First-principles data

Within r²SCAN, cubic La6Al2O in Fm-3m is found to have an a-axis lattice constant of 10.12 Å. Within r²SCAN, Zr substituting for Hf (site 1 of 4) in TiHf4NbC6 in P3m1 (1 in 16) is found to have an a-axis lattice constant of 3.231 Å, a unit cell dimension c of 15.80 Å, an average bond length at the dopant site (6 nearest neighbors) of 2.318 Å and a relative change in mean atomic volume of 0.197 %. tetragonal RbSn2Cl5 in I4/mcm was studied in r²SCAN, where its a-axis lattice constant equals 8.089 Å and its unit cell dimension c equals 14.37 Å. tetragonal Ti3GeO8 in P-4m2 was studied in r²SCAN, where its a-axis lattice constant equals 3.736 Å and its unit cell dimension c equals 9.635 Å. An As-on-Se substitution (site 1 of 3) in monoclinic PdSe6Cl2 in P21/c (1 of 24 replaced) was studied in r2SCAN+rVV10, where its a-axis lattice constant equals 4.274 Å, its cell parameter along the b axis equals 8.506 Å, its unit cell dimension c equals 12.97 Å, its average bond length at the dopant site (2 nearest neighbors) equals 2.411 Å and its relative change in mean atomic volume equals -0.160 %. Within r²SCAN, Ti4CuAl in P4/mmm is found to have an a-axis lattice constant of 2.924 Å and a unit cell dimension c of 11.19 Å. Within r²SCAN, a Cd-on-Ga substitution in monoclinic La2Ni2Ga in C2/c (1 of 6 replaced) is found to have an a-axis lattice constant of 9.610 Å, a cell parameter along the b axis of 5.573 Å, a unit cell dimension c of 8.022 Å, an average bond length at the dopant site (4 nearest neighbors) of 2.787 Å and a relative change in mean atomic volume of 1.370 %. Within r²SCAN, orthorhombic Au2Ag6Sb in Immm is found to have an a-axis lattice constant of 3.026 Å, a cell parameter along the b axis of 8.795 Å, a unit cell dimension c of 12.40 Å, a density of 11.70 g/cm³, a mean nearest-neighbor separation of 2.871 Å and a shortest interatomic distance of 2.832 Å. An In-on-Si substitution in orthorhombic nickel monosilicide in Pmmn (1 of 16 replaced) was studied in r²SCAN, where its a-axis lattice constant equals 3.286 Å, its cell parameter along the b axis equals 3.009 Å, its unit cell dimension c equals 4.711 Å, its average bond length at the dopant site (6 nearest neighbors) equals 2.511 Å and its relative change in mean atomic volume equals 2.964 %. Within r²SCAN, a C-on-B substitution in trigonal La3Rh9B2Ge in P-3m1 (25% C-doped) is found to have an a-axis lattice constant of 6.133 Å, a unit cell dimension c of 7.649 Å, an average bond length at the dopant site (6 nearest neighbors) of 2.050 Å and a relative change in mean atomic volume of -0.226 %. Pd substituting for Ni (next to 6 Ni and 6 Pt) in NiPt in Pmc21 (1 in 12) was studied in r²SCAN, where its a-axis lattice constant equals 3.763 Å, its cell parameter along the b axis equals 8.015 Å, its unit cell dimension c equals 5.339 Å, its average bond length at the dopant site (12 nearest neighbors) equals 2.677 Å and its relative change in mean atomic volume equals 1.618 %. A Cl-on-S substitution (site 2 of 3) in monoclinic ordered SiS1.5Se0.5 in Cm (1 of 24 replaced) was studied in HSE06+D3, where its a-axis lattice constant equals 11.67 Å, its cell parameter along the b axis equals 5.627 Å, its unit cell dimension c equals 5.641 Å, its average bond length at the dopant site (2 nearest neighbors) equals 2.353 Å and its relative change in mean atomic volume equals 0.418 %. Within r²SCAN, rhombohedral Al27CuNi17 in R3m is found to have an a-axis lattice constant of 12.04 Å and a unit cell dimension c of 14.59 Å. A P-on-Si substitution (site 2 of 2) in trigonal Ge9Si2C in P3m1 (1 of 6 replaced) was studied in r²SCAN, where its a-axis lattice constant equals 3.858 Å, its unit cell dimension c equals 19.09 Å, its average bond length at the dopant site (4 nearest neighbors) equals 2.389 Å and its relative change in mean atomic volume equals -0.017 %. An Au-on-In substitution (site 2 of 2) in epsilon-indium monoselenide (1 of 16 replaced) was studied in r2SCAN+rVV10, where its a-axis lattice constant equals 4.055 Å, its unit cell dimension c equals 16.36 Å, its average bond length at the dopant site (4 nearest neighbors) equals 2.567 Å and its relative change in mean atomic volume equals -1.092 %. Within r²SCAN, a Si-on-N substitution (next to 3 Mg, 1 Ti and 2 Zr) in monoclinic Mg2ZrTiN4 in P2/m (1 of 16 replaced) is found to have an a-axis lattice constant of 5.475 Å, a cell parameter along the b axis of 3.196 Å, a unit cell dimension c of 5.454 Å, an average bond length at the dopant site (6 nearest neighbors) of 2.451 Å and a relative change in mean atomic volume of 6.212 %. cubic NbRhCoGa in F-43m was studied in r²SCAN, where its a-axis lattice constant equals 6.100 Å. orthorhombic K2AuSb in Cmcm was studied in r²SCAN, where its a-axis lattice constant equals 10.47 Å, its cell parameter along the b axis equals 7.896 Å and its unit cell dimension c equals 6.575 Å. In experiments on K2AuSb (Cmcm), a = 10.459 Å (powder diffraction, on the paper's own axes). Within r²SCAN, W substituting for Ta in TiTa2Mo in Immm (1 in 18) is found to have an a-axis lattice constant of 3.244 Å, a cell parameter along the b axis of 4.604 Å, a unit cell dimension c of 9.121 Å, an average bond length at the dopant site (14 nearest neighbors) of 2.980 Å and a relative change in mean atomic volume of -0.461 %. Sb substituting for Pt in Tl2PtCl4Br2 in I4/mmm (1 in 4) was studied in r²SCAN, where its a-axis lattice constant equals 7.102 Å, its unit cell dimension c equals 10.14 Å, its average bond length at the dopant site (6 nearest neighbors) equals 2.569 Å and its relative change in mean atomic volume equals 1.685 %. A N-on-O substitution (next to 4 Sr) in tetragonal Sr2Ru2O7 in I41/amd (1 of 28 replaced) was studied in PBEsol, where its a-axis lattice constant equals 7.326 Å, its unit cell dimension c equals 10.36 Å, its average bond length at the dopant site (4 nearest neighbors) equals 2.300 Å and its relative change in mean atomic volume equals 0.256 %. Within r²SCAN, a Sn-on-Mg substitution in orthorhombic MgSc3Au2 in Pmc21 (1 of 4 replaced) is found to have an a-axis lattice constant of 4.677 Å, a cell parameter along the b axis of 8.408 Å, a unit cell dimension c of 6.362 Å, an average bond length at the dopant site (13 nearest neighbors) of 3.202 Å and a relative change in mean atomic volume of 0.103 %. Ge substituting for Al in Ti3Cu4Al in Pmm2 (1 in 4) was studied in r²SCAN, where its a-axis lattice constant equals 3.031 Å, its cell parameter along the b axis equals 6.133 Å, its unit cell dimension c equals 5.938 Å, its average bond length at the dopant site (14 nearest neighbors) equals 2.815 Å and its relative change in mean atomic volume equals -0.159 %. Within r²SCAN, In4PAsSb2 in P-4m2 is found to have an a-axis lattice constant of 4.442 Å and a unit cell dimension c of 12.58 Å.